r2SCAN meta-GGA run on TiLi2TeO6 [R3], using the Li2ZrTeO6 cell parameters finished: calculated bandgap energy = 2.56 eV; vs expt.: unstrained TiLi2TeO6 (Pnn2): band gap = 3.67 eV
r2SCAN meta-GGA run on SnSi5 [P2_1/m], +2% biaxial strain in (001), no Poisson relaxation finished: calculated bandgap energy = 0.55 eV
GGA-PBEsol run on Fe2LaBaO6 [Fm-3m], -3% [111] uniaxial strain, lateral dimensions fixed finished: calculated bandgap energy = 0.00 eV
WC run on GaCuO2 [Cmmm] finished: calculated bandgap energy = 0.00 eV; vs expt.: GaCuO2 (delafossite): optical gap = 3.6 eV (direct absorption edge)
HSE06@PBE run on Al2BiLaO6 [P4/nbm] finished: calculated bandgap energy = 4.31 eV
GFN1-xTB (tight binding) run on ZrWS4, 2D sheet, uniaxial strain of +0.5% in the sheet plane, transverse to the shortest primitive vector finished: calculated bandgap energy = 0.35 eV
rSCAN run on Bi2ZrMg [R-3m] finished: calculated bandgap energy = 0.00 eV
r2SCAN meta-GGA run on AuNaTe [Cmcm], using the CuAuTe cell parameters finished: calculated bandgap energy = 0.00 eV